Calculated properties

Nd₂Mn₂O₇ in Fd3̄m, cubic, (211) surface plane
functional: r2SCAN
remark: 4f levels left out
ionization energy: 4.74 eV

CsBa₂AgHg₂Te₂Se₂F₂ in Cm, monoclinic
functional: r2SCAN+rVV10
shear modulus: 14 GPa
Young's modulus: 37 GPa

Zr2NbGe2 in P4/mbm
functional: r2SCAN
formation energy: -0.83 eV/atom

Ru₃BiSb₅ in Pmn2₁, orthorhombic, (310) surface plane
functional: r2SCAN
remark: on (310), next to Ru
barrier to splitting adsorbed H2 in r2SCAN: 0.03 eV
transition-state energy for splitting H2 in r2SCAN: -0.70 eV
energy of H2's fragments side by side in r2SCAN: -0.73 eV

Ta₂Te₃ in C2/m, monoclinic
functional: r2SCAN+D4
elongation of the equilibrium shape: 1.19
flatness of the equilibrium shape: 4.51
share of the equilibrium shape on its main form of face: 69 %
mean surface energy of the equilibrium shape: 0.32 J/m²
formation energy of a 5 nm particle: -0.321 eV per atom
sphericity of the equilibrium shape: 0.62

TaWN₂ in P6̄m2, hexagonal, neutral N monovacancy (V_N), at the N-rich extreme
functional: r2SCAN
formation energy: 1.41 eV

LiSbO3 in Pnna, (011) surface
functional: r2SCAN+rVV10
surface energy: 1.30 J/m2

Cu₁₆InB₁₅S₃₂ in P4̄, tetragonal
functional: r2SCAN
net magnetic moment: 0.00 μB/atom

NdOsSi in P4/nmm, tetragonal
functional: r2SCAN+rVV10
density: 9.79 g/cm³
energy above competing phases: -32 meV/atom
states at Fermi level: 0.66 per eV per atom

Al₅O₃N₃ in Pmm2, orthorhombic, (021) surface plane
functional: r2SCAN
remark: may be polar
surface energy: 2.31 J/m2

SnS in P213
functional: r2SCAN+rVV10
volume: 26.6 Å³/atom
observed: SnS (Pnma): volume 24.31 Å³/atom (diffraction)

HfGe₂F₈ in P1̄, triclinic
functional: r2SCAN+rVV10
volume: 14.5 Å³/atom